Simulation summary

* tetragonal NaAlPo2 (space group No. 140), (101)-oriented surface, slab thickness = 10.7 Å: DFT-PBEsol electron affinity 3.59 eV
* AlVO4 (space group F-43m), Ru substituting for V, 1 in 4: LDA+U net spin moment of the cell 1 μB, largest spin moment on one atom 0.542 μB
* tetragonal Ni8P (space group No. 139), (101)-oriented surface, slab thickness = 9.4 Å: DFT-r2SCAN magnetic moment 0.49 μB/atom
* tetragonal MgCu2GeSe4 (space group No. 121), neutral copper vacancy, 32 atoms per supercell, pure elements as reference: DFT-HSE06 (remark: doubtful: it includes the strain energy of another functional's geometry) formation energy 1.34 eV
* orthorhombic Pb4CdS5 (space group No. 71), (001)-oriented surface, slab thickness = 10.3 Å: DFT (LDA) (remark: doubtful: it includes the strain energy of another functional's geometry) surface energy 0.88 J/m2
* rhombohedral PtAg (space group No. 166), (0001)-oriented surface, slab thickness = 9.4 Å: DFT-r2SCAN mean distance to the nearest neighbour 2.795 Å, distance between the film's outermost nuclei 7.066 Å, shortest distance between two atoms 2.795 Å
* LaRuSn, film with its surfaces parallel to the (001) planes, thickness ≈ 10 Å, indices referred to the ordered cell, Lu substituted for the outermost La: HSEsol density of states within about 0.2 eV of the Fermi level 0.438 states/eV per atom
* betaII-lithium iron silicate, chromium-for-iron substitution, on 1 of 4 sublattice sites: DFT-r2SCAN substitution energy -0.41 eV
* trigonal LaCu2InO4 (space group No. 164): DFT-HSE06 formation energy -1.72 eV/atom
* orthorhombic SrPtCuAl5 (space group No. 44), neutral aluminum self-interstitial, 32-site supercell: DFT-r2SCAN density of states within about 0.4 eV of the Fermi level 0.280 states/eV per atom
* wolframite indium niobate, bismuth-for-niobium substitution, on 1 of 4 sublattice sites: optB88-vdW (remark: doubtful: it includes the strain energy of another functional's geometry) substitution energy 7.32 eV
* hexagonal Pt2Si3 (space group No. 194), iron-for-silicon substitution (6-fold site), dopant: Fe, 16.7%: DFT-r2SCAN density of states within about 0.4 eV of the Fermi level 0.340 states/eV per atom, spin polarisation near the Fermi level 3.99 %, net spin moment of the cell 3.137 μB, largest spin moment on one atom 3.330 μB
* tetragonal RuCoNiAl (space group No. 119), (100)-oriented surface, slab thickness = 7.2 Å: DFT-PBEsol magnetic moment 0.61 μB/atom
* tetragonal Ti5CN4 (space group No. 139), (110)-oriented surface, slab thickness = 4.2 Å: DFT-r2SCAN work function 2.68 eV
* hexagonal ScCo6Ge6 (space group No. 191), (10-11)-oriented surface, slab thickness = 11.3 Å: DFT-r2SCAN work function 4.91 eV
* orthorhombic Fe4Co3Ni (space group No. 47): SCAN+rVV10 magnetic moment 2.27 μB/atom
* hexagonal ZrRh6Ge4 (space group No. 187), neutral antisite zirconium on the germanium sublattice (9-fold site), 33-site supercell: vdW-DF2 density of states within about 0.4 eV of the Fermi level 0.488 states/eV per atom
* hexagonal titania (TiO2) (space group No. 180): MACE-MPA-0 (machine-learned potential) volume 20.2 Å³/atom [measured: TiO2 (P42/mnm): volume 10.40 Å³/atom (diffraction)]
* tetragonal ScFe4Al8 (space group No. 139): HISS density of states within about 0.4 eV of the Fermi level 0.290 states/eV per atom, spin polarisation near the Fermi level -25.11 %, largest spin moment on one atom 2.664 μB [measured: ordered moment 1.19 μB (single crystal, for Fe, 8 K, single-crystal neutron diffraction)]
* cubic Cs2NaWF6 (space group No. 225), neutral fluorine vacancy, 30-site supercell: DFT-r2SCAN largest shift of a host atom 0.651 Å
* monoclinic Sr2ZnGeN (space group No. 11), (010)-oriented surface, slab thickness = 3.8 Å: DFT-HSE06 calculated smallest direct gap 1.036 eV
* Ti8C4N3O (space group R-3m), neutral O interstitial, 32-atom cell: DFT-r2SCAN density of states within about 0.4 eV of the Fermi level 0.320 states/eV per atom
* orthorhombic BaCa2Au2 (space group No. 36): DFT-HSE06 calculated band gap 0.00 eV
* tetragonal BaZrIr (space group No. 129): r2SCAN+SOC formation energy -0.56 eV/atom